Computed values

In2SeS (space group P3m1), sheet, 2 layers / PBEsol+D3(BJ) (remark: doubtful) / ionisation energy 6.04 eV
Nowotny–Juza lithium zinc phosphide, (110) surface, film 18.3 angstroms in thickness / PBE0@PBE / ionisation energy 5.01 eV
gold monobromide, substitutional I impurity at the Br site (I_Br) in a sheet, on 1 of 18 sublattice sites / DFT (PBEsol) (remark: doubtful) / ionisation energy 5.23 eV
columbite-type stannic oxide, (100) surface, film 7.2 angstroms in thickness / HSE06 hybrid DFT / ionisation energy 9.09 eV [measured: SnO2 (P42/mnm): ionisation energy 7.9 eV]
perovskite lanthanum scandium oxide, (001) surface, film 11.3 angstroms in thickness / WC / ionisation energy 5.47 eV
monoclinic AgAlSSe (space group Cc, no. 9), (010) surface, film 8.3 angstroms in thickness / DFT (PBE) / ionisation energy 5.73 eV
rhombohedral aluminium carbide, (10-11) surface, film 5.8 angstroms in thickness / DFT (PBEsol) / ionisation energy 4.27 eV
orthorhombic In₃PSb₂ (space group Imm2, no. 44), (010) surface, film 20.1 angstroms in thickness / DFT (PBEsol) / ionisation energy 4.55 eV
trigonal AlAsIn₂P₂ (space group P3m1, no. 156), (11-20) surface, film 8.3 angstroms in thickness / r2SCAN+D3(BJ) / ionisation energy 5.57 eV
monoclinic ordered W₀.₅Mo₀.₅S₂ (space group Pm, no. 6), atomically thin sheet, 1-layer / HSE06@PBE / ionisation energy 5.99 eV
3R-molybdenum(IV) selenide (space group R3m, no. 160), atomically thin sheet, 1-layer / rev-vdW-DF2 / ionisation energy 5.44 eV
BiSbTe₃, atomically thin sheet / r2SCAN meta-GGA / ionisation energy 5.26 eV
vacancy-ordered double perovskite cesium hexaiodostannate(IV), (111) surface, film 20.0 angstroms in thickness / r2SCAN+D3(BJ)-ATM / ionisation energy 5.84 eV [measured: Cs2SnI6 (Fm-3m): ionisation energy 5.94 eV (powder, 300 K, UPS)]
trigonal ordered Sn₀.₂₅Si₀.₇₅C (space group P3m1, no. 156), (11-20) surface, film 8.1 angstroms in thickness / HSE06 hybrid DFT / ionisation energy 5.40 eV
trigonal ordered GaP₀.₅Sb₀.₅ (space group P3m1, no. 156), (11-20) surface, film 6.2 angstroms in thickness / DFT (PBEsol) / ionisation energy 5.07 eV
trigonal Mg₂S₃Sn (space group P-3m1, no. 164), (10-10) surface, film 9.8 angstroms in thickness / r2SCAN meta-GGA / ionisation energy 4.35 eV
β-gallia (space group C2/m, no. 12), (100) surface, film 18.2 angstroms in thickness / r2SCAN meta-GGA / ionisation energy 7.40 eV
chalcopyrite ZnGeP2 (space group I-42d), (110) surface, 3.9 Å film / DFT (PBEsol) / ionisation energy 5.73 eV
orthorhombic O₄PbSn₃ (space group Pmm2, no. 25), atomically thin sheet, 2 monolayers / HSE06 hybrid DFT (remark: doubtful) / ionisation energy 5.43 eV
zuktamrurite (iron diphosphide), (010) surface, film 16.9 angstroms in thickness / r2SCAN meta-GGA (remark: doubtful) / ionisation energy 5.45 eV
Al4P3As (space group Cm), (010) surface, 5.9 Å film / HSE06 hybrid DFT / ionisation energy 6.00 eV
monoclinic Cd₂O₈Sn₃ (space group C2/m, no. 12), (110) surface, film 10.9 angstroms in thickness / r2SCAN meta-GGA / ionisation energy 6.96 eV
Al2SeS (space group R3m), sheet, 4 layers / HSE06+D3(BJ) (remark: doubtful) / ionisation energy 6.01 eV
rhombohedral silver indium ditelluride (space group R3m, no. 160), (11-20) surface, film 4.7 angstroms in thickness / DFT (PBE) / ionisation energy 5.38 eV
B1 lead sulphide, (110) surface, film 4.2 angstroms in thickness / HSE06 hybrid DFT / ionisation energy 5.32 eV [measured: PbS (Fm-3m): ionisation energy 5 eV (photoemission threshold)]
B1 strontium monotelluride, (110) surface, film 7.0 angstroms in thickness / DFT (PBE) / ionisation energy 3.76 eV
rhombohedral ordered Hg₀.₅Zn₀.₅Te (space group R3m, no. 160), (11-20) surface, film 4.5 angstroms in thickness / DFT (PBE) / ionisation energy 5.27 eV
zincblende aluminium arsenide (space group F-43m, no. 216), (110) surface, film 4.1 angstroms in thickness / HSE06@PBE / ionisation energy 6.07 eV [measured: AlAs (F-43m): ionisation energy 6 eV]
tetragonal O₄TiV (space group P-42₁m, no. 113), (100) surface, film 9.1 angstroms in thickness / r2SCAN+rVV10 / ionisation energy 5.79 eV
C (space group Fd-3m), (111) surface, 4.1 Å film, hydrogen-capped / DFT (PBE) / ionisation energy 4.04 eV
zincblende Sn₀.₅Ge₀.₅, (110) surface, 4.3 Å layer with hydrogen surface passivation / DFT (PBE) / ionisation energy 4.90 eV
monoclinic PtSe₄Sn (space group P2/m, no. 10), atomically thin sheet, 2 monolayers / DFT-LDA / ionisation energy 5.53 eV